DFT results

GeSc2Se2Te2 (Pmm2, no. 25)
functional: PBEsol
remark: doubtful: it includes the strain energy of another functional's geometry
ΔH_f: -0.97 eV/atom

Al3NiPt (P3m1, no. 156)
functional: WC
remark: doubtful: it includes the strain energy of another functional's geometry
ΔH_f: -0.79 eV/atom

L11 NiCu (R-3m), (10-10) surface, 5.7 Å film
functional: r2SCAN
surface formation energy: 2.28 J/m^2

NbSe4W (Pmmn, no. 59), two-dimensional structure, 2-layer
functional: PBE+D3(BJ)
⟨d_NN⟩: 2.548 Å
distance between the outermost atomic planes: 9.783 Å
average spacing between adjacent layers: 6.327 Å

CoFe2Pd (P4/mmm, no. 123)
functional: revPBE
net spin moment: 1.93 μ_B/atom

Co2GaSn (P4/mmm, no. 123)
functional: PBE
cell parameter a: 3.034 Å
cell length c: 6.039 Å
calculated density: 9.150 g cm⁻³
⟨d_NN⟩: 2.593 Å
closest atom–atom distance: 2.561 Å

LuO8ScTa2 (Cm, no. 8)
functional: r2SCAN
mean Lu–neighbor distance (6 nearest neighbors): 2.204 Å
mean Sc–neighbor distance (6 nearest neighbors): 2.145 Å

GdCuAl3 (I4mm)
functional: PBEsol
cell parameter a: 4.131 Å
cell length c: 10.56 Å
calculated density: 5.562 g cm⁻³
⟨d_NN⟩: 2.514 Å
closest atom–atom distance: 2.326 Å
lab value: a = 4.141, c = 10.623 Å (single crystal, single-crystal X-ray diffraction)